crystal & space group & case & experimental value & theory & computed direct gap E_g,dir [eV] \\
\hline
WO3 & P4/nmm & - & WO3 (P21/c): smallest direct gap 3.5 eV (direct optical gap, photoelectrochemical) & DFT (LDA) & 0.523 \\
wurtzite SiC & - & +0.75% (10-10) biaxial strain & unstrained SiC (cubic, F-43m): smallest direct gap 6.0 eV (300 K) & HSE06@PBE & 5.040 \\
AlGaBP3 & C2221 & +4.5% shear, axes [010] and [001] & - & PBE0@PBE & 2.624 \\
GaInS2 & P-6m2 & - & - & PBE+D3(BJ) & 1.035 \\
cubic CsPbCl3 & Pm-3m & - & - & DFT-PBEsol & 1.843 \\
CaHgSnSe3 & P-6 & - & - & DFT-HSE06 & 1.516 \\
GaInP2 & P3m1 & - & Ga0.5In0.5P (alloy, F-43m): band gap 1.9 eV (298 K, direct, random alloy (disordered Ga/In)) & DFT (LDA) & 0.623 \\
Al3In2As5 & C2 & - & - & DFT-PBEsol & 0.949 \\
rutile GeO2 & P42/mnm & +2.25% biaxial strain in the (110) plane & unstrained GeO2 (rutile, P42/mnm): band gap 4.68 eV (10 K, optical absorption) & HSE06@PBE & 2.363 \\
Sc2Al3BN6 & P3m1 & - & - & DFT-PBE & 2.233 \\
Zn2SSe & P3m1 & - & - & GW (G₀W₀@PBEsol) & 2.508 \\
Ga5AlN6 & P3m1 & - & - & DFT-PBEsol & 2.115 \\